DFT results

According to HSEsol, delafossite CuGaO2 (+3.6% uniaxial strain along [0001], other dimensions held) has a calculated min. direct gap of 3.342 eV. Measurements on CuGaO2 (Pna21) find an optical gap of 1.47 eV (at an unstated temperature, by diffuse reflectance, on a powder).

According to r2SCAN, L12 Ag3In (-1.5% biaxial strain in the (001) plane) (remark: without LO-TO splitting) has a highest Γ-point phonon frequency of 150 cm^-1.

According to PBEsol, rock-salt CaS (space group Fm-3m) (+2.4% biaxial strain in the (001) plane) has a calculated band gap E_g of 2.23 eV. Experimentally, unstrained CaS (Fm-3m) has a band gap of 4.41 eV.

At the r2SCAN level, cubic Laves phase YIr2 shows an atomic volume of 17.9 Å^3/atom. As measured, YIr2 (Fd-3m) has a volume of 17.58 Å³/atom (diffraction).

According to rev-vdW-DF2, IrCuAl (space group No. 216) has a density of states within about 0.2 eV of the Fermi energy of 0.480 states/eV per atom and an average Fermi velocity of 4.706 10⁵ m/s.

At the r2SCAN level, NaTlO2 (space group No. 166) (remark: doubtful: it includes the strain energy of another functional's geometry) shows a formation energy of -1.22 eV/atom.

According to PET-OMAD-S (machine-learned potential), RuSiO4 (space group No. 109) has an atomic volume of 9.1 Å^3/atom.

According to PET-OMAD-S (machine-learned potential), VZr2CN2 (space group No. 156) has a B_0 of 249 GPa.

According to LDA, rock-salt SrTe (space group No. 225) has an arithmetic mean of the Voigt and Reuss shear moduli of 23.77 GPa, a polycrystalline Young's modulus (Hill) of 59.39 GPa, an elastic stiffness c11 of 97.22 GPa, an elastic stiffness c12 of 10.55 GPa and an elastic stiffness c44 of 15.53 GPa.

According to PBEsol, Na3As-type Na3P (-2% biaxial strain in the (0001) plane) has a cell parameter a of 4.817 Å, a cell parameter along the c axis of 8.792 Å, a volumetric mass density of 1.879 g cm⁻³, an avg. NN distance r_NN of 2.844 Å, a distance from sodium to the closest atom in its first coordination shell of 2.781 Å and a longest Na bond length in the first coordination shell of 3.155 Å. In the lab, unstrained Na3P (Na3As type, P63/mmc) shows a = 4.99 Å and a density of 1.74 g/cm³ (298 K).

According to PET-MAD-S 1.6 (machine-learned potential), Hf2TiSi3 (space group No. 164) has an elastic stiffness c44 of 104.5 GPa, a Poisson's ratio ν_H in the Hill approximation of 0.333, a longitudinal acoustic velocity (polycrystalline average) of 4.991 km/s, a transverse elastic wave velocity in the polycrystal of 2.496 km/s and an elastic-constant Debye temperature T_D of 318.8 K.

According to mBJ, Mg2SiO4 (space group Fd-3m) has a calculated band gap E_g of 7.02 eV. Experiment gives Mg2SiO4 (forsterite, Pnma) a band gap of 8.4 eV (single crystal).

At the SevenNet-l3i5 (machine-learned potential) level, antifluorite Mg2Si shows an atomic volume of 21.4 Å^3/atom. As measured, Mg2Si (Fm-3m) has a volume of 21.22 Å³/atom (diffraction).

At the PET-OMat-S (machine-learned potential) level, fcc Ag (-3% biaxial strain in the (001) plane) shows an E_strained − E_unstrained of 7.334 meV per atom and an average in-plane stress (tensile positive) of -2.363 GPa.

According to PBEsol, CoAgAl3 (space group No. 156) has a softest optical mode frequency at q = 0 (negative if unstable) of 146.6 cm^-1, a 300 K lattice-scattering resistivity in the basal plane of 6.443 micro-ohm cm, a c-axis electron-phonon resistivity at 300 K of 11.28 micro-ohm cm, a λ of 0.142 and an electronic mean free path ℓ at 300 K of 23.70 nm.

According to LDA, ordered Cd0.5Hg0.5Te (space group No. 115) has an atomic volume of 32.9 Å^3/atom.

At the optB86b-vdW level, δ-HfN (+3% uniaxial strain along [001], other dimensions held) shows an in-plane ρλ product of 6.542 10⁻¹⁶ Ω m², an out-of-plane (c-axis) ρλ product of 7.045 10⁻¹⁶ Ω m², an E_strained − E_unstrained of 17.62 meV per atom and a uniaxial stress (+ tensile, − compressive) of 15.76 GPa.

At the PBEsol level, rock-salt CsCl (space group No. 225) shows an average electron effective mass of 0.40 m0.

At the MACE-MPA-0 (machine-learned potential) level, HfNbC2 (space group No. 164) (remark: without LO-TO splitting) shows a highest Γ-point phonon frequency of 554 cm^-1.

At the r2SCAN level, InGaBP3 (space group Imm2) shows a calculated min. direct gap of 0.691 eV.

At the rVV10 level, TaNb2CN2 (space group No. 187) shows an atomic volume of 11.4 Å^3/atom.

At the PBE level, lime (CaO) shows a Poisson's ratio ν_H in the Hill approximation of 0.213, a longitudinal acoustic velocity (polycrystalline average) of 7.895 km/s, a transverse elastic wave velocity in the polycrystal of 4.770 km/s and an elastic-constant Debye temperature T_D of 650.0 K. In experiments on it, the Poisson's ratio is 0.22 (polycrystal, 273 K), the longitudinal speed of sound is 8.211 km/s (rock salt, single crystal, 298 K, Hill average from single-crystal constants, ultrasonic pulse), the transverse speed of sound is 4.92 km/s (rock salt, 298 K, Hill average of single-crystal constants, ultrasonic pulse) and the Debye temperature is 673 K (rock salt, single crystal, 298 K, from elastic constants, Hill average from single-crystal constants).

At the WC level, ZrCoSb (space group F-43m) (on the lattice of TiCoSb) shows a highest spin magnetic moment among all atomic sites of 0.000 μB.

At the PBEsol level, zinc-blende CdTe (space group F-43m) shows an atomic volume of 34.4 Å^3/atom. As measured, it has a volume of 34.01 Å³/atom (diffraction).

At the PBE level, AgNCO (space group No. 160) (on the lattice of NaNCO) shows an average electron effective mass of 0.70 m0.

According to PBEsol, SnCdSe2 (space group No. 166) has a volumetric mass density of 6.620 g cm⁻³, an avg. NN distance r_NN of 2.871 Å, a cell parameter a of 4.126 Å, a cell parameter along the c axis of 19.85 Å and a mean distance between the tin site and the 6 closest atoms of 2.964 Å.

According to SCAN, Pb (space group Fm-3m) (remark: doubtful) has a density of states within about 0.4 eV of the Fermi energy of 0.535 states/eV per atom.

According to LDA, galena (PbS) (space group No. 225) has an atomic volume of 24.9 Å^3/atom. Experiment gives PbS (Fm-3m) a volume of 25.91 Å³/atom (150 K, diffraction).

At the r2SCAN level, WIr2Cu (space group No. 123) (remark: without LO-TO splitting) shows a highest Γ-point phonon frequency of 233 cm^-1.

At the PET-OMAD-S (machine-learned potential) level, CaMgGe2O6 (space group No. 148) (remark: without LO-TO splitting) shows a highest Γ-point phonon frequency of 639 cm^-1.

At the PBEsol level, CaCu2Si2 (space group I4/mmm) shows a 300 K lattice-scattering resistivity in the basal plane of 9.629 micro-ohm cm, a c-axis electron-phonon resistivity at 300 K of 6.701 micro-ohm cm, a λ of 0.261 and an electronic mean free path ℓ at 300 K of 14.87 nm.

At the PBE level, Ca2N (space group No. 166) shows a B_0 of 35 GPa. As measured, it has a bulk modulus of 45 GPa (synchrotron powder XRD in a diamond-anvil cell at room temperature).